TaNb₃Bi₄ intermetallic in C2, monoclinic was studied in GGA-PBEsol, where its E_form equals 0.4 eV atom⁻¹. Within WC, Sbᵢ× in barium platinum antimonide (BaPtSb) in P-6m2, hexagonal (24-site supercell) is found to have a D(E) averaged from about 0.4 eV below to about 0.4 eV above EF of 0.427 states/eV per atom. N substituting for O (3-fold site) in BaCaTi2O6 in Amm2 (1 in 18) was studied in GGA-PBEsol, where its ΔE_sub equals 5.2 eV. nevskite (BiSe) in P-3m1, trigonal was studied in PBE0, where its theoretical widest band gap in the vicinity of the Fermi level equals 0.787 eV and its theoretical energy gap between occupied and unoccupied states equals 0.787 eV. Within LDA, the (110) surface of zinc-blende AlAs in F-43m (14.2 Å film) (remark: doubtful: it includes the strain energy of another functional's geometry) is found to have a surface energy of 0.9 J/m². Within GGA-PBE, the (100) surface of ZrO2 in Pca21 (10.6 Å film) (remark: doubtful: the cells may differ in a second way, such as a distortion that only some of them made, so their differences needn't come from the stated change) is found to have a theoretical direct band gap of 3.748 eV. In the lab, bulk ZrO2 (monoclinic, P21/c) shows a smallest direct gap of 5.3 eV (electron energy loss spectroscopy). Within GGA-PBE, a sheet of Bi2SbAs3Se2Te7 is found to have an E_mix (reference: Bi₂Sb₄Se₂Te₇ and Bi₂As₄Se₂Te₇ sheets of the same type) of -1.041 meV atom⁻¹. the Bi₂O₂Te(101) surface in I4/mmm, tetragonal (3.8-Å-thick slab) was studied in GGA-PBEsol, where its conduction band minimum below the vacuum level equals 3.7 eV. Pd₂SiGe in Pmc2₁, orthorhombic was studied in PET-OMAD-S (machine-learned potential), where its K0 equals 147 GPa. Al_Si in Si₃Ge₅ in P-43m, cubic (1 of 12 replaced) was studied in MACE-MPA-0 (machine-learned potential), where its ΔE_sub equals 0.2 eV. Within rVV10, a (10-10) film of InSb (about 12 Å thick, with Bi for the outermost Sb) is found to have a conduction band minimum below the vacuum level of 3.9 eV. Within PET-OMAD-S (machine-learned potential), a neutral Zr vacancy in HfZrS2Te2 in Pm (24-atom cell, from the pure elements) (remark: doubtful: it includes the strain energy of another functional's geometry) is found to have an E_form of 5.1 eV. Va_S× in NbMoS₂Se₂ in P-6m2, hexagonal (24-site supercell) was studied in PBE+D3(BJ) (remark: doubtful), where its D(E) averaged from about 0.4 eV below to about 0.4 eV above EF equals 0.308 states/eV per atom. Within GW (G0W0@PBE), In3GaP4 in P-43m is found to have a theoretical energy band gap of 1.1 eV. When In0.75Ga0.25P (P63mc) is measured, the band gap is 1.6 eV (nanostructure, 10 K, photoluminescence assigned to band-to-band emission). Cs₂Mg₂BrCl₂I₃ in Pm, monoclinic was studied in GGA-PBEsol, where its theoretical energy band gap equals 3.7 eV. the Ta₃CN₂(010) surface in Amm2, orthorhombic (4.5-Å-thick slab) was studied in GGA-PBEsol, where its surface energy equals 3.8 J/m². the Pb₂TeS(11-20) surface in R-3m, rhombohedral (8.9-Å-thick slab) was studied in revPBE, where its theoretical direct band gap equals 1.361 eV. A thin film exposing the (110) face of KHg₂ intermetallic (thickness of about 11 Å, with substitution of the outermost Hg by In) was studied in GGA-PBEsol, where its mean distance to the closest neighbouring atom equals 3.104 angstrom, its z_max − z_min of the atomic positions equals 9.971 angstrom and its nearest-neighbour separation between a substitutional atom and the host film equals 2.838 angstrom. the alpha-Fe(110) surface (9.9-Å-thick slab) was studied in GGA-PBE (remark: doubtful: it includes the strain energy of another functional's geometry), where its surface energy equals 2.5 J/m². When Fe (α (bcc), Im-3m) is measured, the mean surface energy is 2.2 J/m². Within PBE+D3(BJ), the β-SiC(110) surface (9.2-Å-thick slab passivated with hydrogen) is found to have a conduction band minimum below the vacuum level of 3.1 eV. A sheet of 3R-MoSSe in R3m (4 layers) was studied in LDA (remark: doubtful), where its work function equals 3.9 eV. The (110) surface of HfZr2Ti2N5 in I4/mmm (8.9 Å film) was studied in GGA-PBE, where its work function equals 2.3 eV. A (010) film of FeNiB (about 8 Å thick ({100} on the underlying tetragonal axes), with Pd for the outermost Fe) was studied in GGA-PBEsol, where its mean distance to the closest neighbouring atom equals 2.025 angstrom, its z_max − z_min of the atomic positions equals 6.837 angstrom and its nearest-neighbour separation between a substitutional atom and the host film equals 2.091 angstrom. Within rSCAN, calcium copper phosphide (CaCuP) in P6₃/mmc, hexagonal (remark: doubtful) is found to have a D(E) averaged from about 0.4 eV below to about 0.4 eV above EF of 0.081 states/eV per atom.